DFT results

r2SCAN gives Ni in No. 225 (+0.75% uniaxial strain along [111]) an atomic volume of 11 Å^3/atom. Measurements on unstrained Ni (Fm-3m) find a volume of 10.94 Å³/atom (diffraction).